Calculations on TiAuF6 (Fm-3m, No. 225) (with the lattice vectors of HfAuF6) with DFT-PBEsol yield a density of states within about 0.2 eV of the Fermi level of 0.719 states/eV per atom.
Calculations on Y5NiSe4 (I4/m, No. 87) with DFT (LDA) yield a density of states within about 0.2 eV of the Fermi level of 0.658 states/eV per atom.
With vdW-DF-cx, we obtain for Ir2Co3 (I4/mmm, No. 139) a density of states within about 0.2 eV of the Fermi level of 1.184 states/eV per atom, a spin polarisation near the Fermi level of -30.09 % and a largest spin moment on one atom of 1.644 μB.
With DFT-HSE06, we obtain for V5Zn2Al (I4/mmm, No. 139) a density of states within about 0.2 eV of the Fermi level of 0.430 states/eV per atom.
Calculations on CoRh (Pnma, No. 62) with DFT-r2SCAN yield a density of states within about 0.2 eV of the Fermi level of 0.760 states/eV per atom, a spin polarisation near the Fermi level of -56.39 %, a shear modulus (Hill average) of 88.16 GPa, a Young's modulus (Hill average) of 235.7 GPa, a largest spin moment on one atom of 2.127 μB and a Poisson's ratio (Hill average) of 0.337.
Calculations on YRu2Cd3 (P6/mmm, No. 191) with DFT-HSE06 yield a density of states within about 0.2 eV of the Fermi level of 0.784 states/eV per atom, an elastic constant C11 of 103.6 GPa, an elastic constant C12 of 135.7 GPa, an elastic constant C13 of 81.39 GPa, an elastic constant C33 of 217.8 GPa and an elastic constant C44 of 46.51 GPa.
Calculations on ErNiGa5 (P4/mmm, No. 123) with DFT-r2SCAN yield a density of states within about 0.2 eV of the Fermi level of 0.819 states/eV per atom, a spin polarisation near the Fermi level of -62.65 % and a largest spin moment on one atom of 2.640 μB.
With DFT-PBEsol, we obtain for CaLa2RhO6 (R-3, No. 148) ((0001) biaxial strain, ε = -0.75%) (remark: doubtful: the average over energy may be far from the value at the Fermi level itself, and can even change the other way) a density of states within about 0.2 eV of the Fermi level of 0.534 states/eV per atom.
With optB88-vdW, we obtain for PdAl2 (Fm-3m, No. 225) ((110) biaxial strain, ε = -1%) a density of states within about 0.2 eV of the Fermi level of 0.386 states/eV per atom and a mean Fermi velocity of 10.50 10⁵ m/s.
With r2SCAN+SOC, we obtain for LaPdCuLi (R3m, No. 160) (+3.6% [11-20]/[1-100] shear strain) a density of states within about 0.2 eV of the Fermi level of 0.452 states/eV per atom and a mean Fermi velocity of 4.635 10⁵ m/s.
With rVV10, we obtain for TiMo3 (R-3m) (+3% biaxial strain in the (11-20) plane) a density of states within about 0.2 eV of the Fermi level of 0.828 states/eV per atom and a mean Fermi velocity of 5.130 10⁵ m/s.
With DFT-PBEsol, we obtain for CoPd2Ni6 (C2/m) a density of states within about 0.2 eV of the Fermi level of 1.409 states/eV per atom, a spin polarisation near the Fermi level of -77.09 % and a largest spin moment on one atom of 1.863 μB.
Calculations on MgLa2CrO6 (R-3, No. 148) with AM05 yield a density of states within about 0.2 eV of the Fermi level of 0.527 states/eV per atom, a spin polarisation near the Fermi level of 100 % and a largest spin moment on one atom of 1.786 μB.
Calculations on MoNi7 (P-6m2, No. 187) ((0001) biaxial strain, ε = -0.5%) with DFT-HSE06 yield a density of states within about 0.2 eV of the Fermi level of 0.550 states/eV per atom, an energy relative to the unstrained cell of 0.735 meV/atom and a mean in-plane stress, positive in tension of -2.160 GPa.
Calculations on HfCr3Al2C2 (P3m1, No. 156) with DFT (LDA) yield a density of states within about 0.2 eV of the Fermi level of 0.633 states/eV per atom.
Calculations on Zn3Sb2 (P-3m1, No. 164) with DFT-r2SCAN yield a density of states within about 0.2 eV of the Fermi level of 0.275 states/eV per atom and an energy relative to the C2/m structure of 85.68 meV/atom.
With DFT-PBEsol, we obtain for L10 CoPt (P4/mmm, No. 123) ((001) biaxial strain, ε = +1.5%) a density of states within about 0.2 eV of the Fermi level of 1.189 states/eV per atom, a mean Fermi velocity of 3.717 10⁵ m/s, a spin polarisation near the Fermi level of -63.85 %, a largest spin moment on one atom of 1.856 μB, an orbital moment of the most magnetic element of 0.090 μB and an energy relative to the unstrained cell of 6.939 meV/atom. When CoPt (P4/mmm) is measured, the ordered moment is 1.7 μB (for Co, on a powder).
Calculations on NbMo4PtAl2 (Pm, No. 6) with DFT-PBEsol yield a density of states within about 0.2 eV of the Fermi level of 0.642 states/eV per atom.
With HSE12, we obtain for W2Co3Cu (R-3m, No. 166) a density of states within about 0.2 eV of the Fermi level of 0.300 states/eV per atom, a spin polarisation near the Fermi level of -8.95 %, a shear modulus (Hill average) of 84.85 GPa, a Young's modulus (Hill average) of 227.3 GPa, an elastic constant C11 of 389.0 GPa and an elastic constant C12 of 181.6 GPa.
With DFT-r2SCAN, we obtain for Au3Sb2 (Ibam) a density of states within about 0.2 eV of the Fermi level of 0.394 states/eV per atom.
Calculations on CoAlGe (P4/nmm, No. 129) with DFT-PBEsol yield a density of states within about 0.2 eV of the Fermi level of 0.464 states/eV per atom, a spin polarisation near the Fermi level of 23.98 %, a largest spin moment on one atom of 0.404 μB, a magnetocrystalline anisotropy (positive for an easy axis) of 0.012 meV/atom, a magnetocrystalline anisotropy per volume (positive for an easy axis) of 0.134 MJ/m³ and an orbital moment of the most magnetic element of 0.020 μB.
Calculations on Nb3W2Mo3 (Immm) (+2% biaxial strain in the (001) plane) with DFT-r2SCAN yield a density of states within about 0.2 eV of the Fermi level of 0.465 states/eV per atom, an energy relative to the unstrained cell of 15.46 meV/atom and a mean in-plane stress, positive in tension of 7.143 GPa.
With rMS-RPBEl, we obtain for Pt7Cu (Fm-3m, No. 225) (under 5 GPa pressure) a density of states within about 0.2 eV of the Fermi level of 1.085 states/eV per atom.
With DFT (LDA), we obtain for PdAg2Se (Cmcm, No. 63) ((001) biaxial strain, ε = -1.5%) a density of states within about 0.2 eV of the Fermi level of 0.136 states/eV per atom.
Calculations on WN (P63/mmc, No. 194) (with the lattice vectors of NbN) with r2SCAN-L yield a density of states within about 0.2 eV of the Fermi level of 0.541 states/eV per atom.
Calculations on Ag5Al4 (P-1, No. 2) (+1.5% [001] uniaxial strain, lateral dimensions fixed) with v2-sregTM yield a density of states within about 0.2 eV of the Fermi level of 0.224 states/eV per atom.
Calculations on Ga3BN3As (Cm, No. 8) (under 9 GPa pressure) with DFT-r2SCAN yield a density of states within about 0.2 eV of the Fermi level of 0.099 states/eV per atom.
Calculations on YPt2B2C (I4/mmm, No. 139) (+1% uniaxial strain parallel to [001]) with HISS+SOC yield a density of states within about 0.2 eV of the Fermi level of 0.263 states/eV per atom.
Calculations on La3PbN2 (I4/mmm, No. 139) with DFT-HSE06 yield a density of states within about 0.2 eV of the Fermi level of 0.347 states/eV per atom.
Calculations on VCuZn2 (P4/mmm, No. 123) with LDA (VWN) (remark: not the ground state) yield a density of states within about 0.2 eV of the Fermi level of 0.995 states/eV per atom, a mean Fermi velocity of 2.429 10⁵ m/s and a largest spin moment on one atom of 0.000 μB.
Calculations on Hf2NbSi2Ge (Cmmm, No. 65) with HLE17 (remark: doubtful) yield a density of states within about 0.2 eV of the Fermi level of 0.513 states/eV per atom.
With DFT (LDA), we obtain for SrY4S5 (R-3m) (remark: doubtful) a density of states within about 0.2 eV of the Fermi level of 0.354 states/eV per atom.